Fe3O5 [Amm2, orthorhombic] / MACE-MPA-0 (machine-learned potential) (remark: doubtful) / incompressibility: 149 GPa
ilmenite NaBiO3 [R-3], at 3 GPa / HSE06@PBE / theoretical E_gap: 2.53 eV; vs experiment: NaBiO3 (R-3) at ambient pressure: band gap 2.62 eV
C40 CrSi2 / DFT-r2SCAN / electron effective mass m*: 0.90 mₑ; vs experiment: electron mass 12 m_e (C40, density-of-states)
BiSbSe2Te [R3m, rhombohedral] / GW (G0W0 from PBE) (remark: doubtful: the gap is so narrow that the bands may be crossed or inverted) / theoretical smallest valence-to-conduction band gap at the same k-point: 0.083 eV; vs experiment: BiSbSe2Te (tetradymite solid solution, R-3m): band gap 0.3 eV (77 K, scanning tunneling spectroscopy)
ordered SnS1.5Se0.5 [P-6m2, hexagonal] / PBE+D3(BJ) / mean density of states in a window of roughly ±0.4 eV centred on EF: 0.349 states/eV per atom
SnO2 [P42/nmc, tetragonal], at the lattice parameters of ZrO2 / DFT-PBEsol / theoretical smallest valence-to-conduction band gap at the same k-point: 1.109 eV; vs experiment: unstrained SnO2 (rutile, P42/mnm): band gap 3.7 eV (0 K)
HfTaN [Pmn21, orthorhombic], Pmn21 ordered phase, 50% dissimilar pairs / MACE-MPA-0 (machine-learned potential) / volume per atom: 14.4 Å3/atom
Si5GeN8 [Cc], -2.4% uniaxial strain along [100], other dimensions held / GFN1-xTB (tight binding) / strain energy per atom: 5.972 meV/atom / uniaxial tensile stress (negative in compression): -6.913 GPa
ordered Mg0.5Zn0.5SnO3 [Pm, monoclinic], +0.5% [010] uniaxial strain / DFT-PBEsol / theoretical E_gap: 0.39 eV
face-centered cubic Cu / WC / mean density of states in a window of roughly ±0.2 eV centred on EF: 0.299 states/eV per atom / mean Fermi speed: 10.87 10⁵ m/s
LaLuIn2O6 [R32, rhombohedral] / DFT-PBE / theoretical smallest valence-to-conduction band gap at the same k-point: 2.812 eV
NaSb2 [Fd-3m, cubic], at the lattice parameters of NaBi2 / DFT-r2SCAN (remark: doubtful) / mean density of states in a window of roughly ±0.2 eV centred on EF: 0.337 states/eV per atom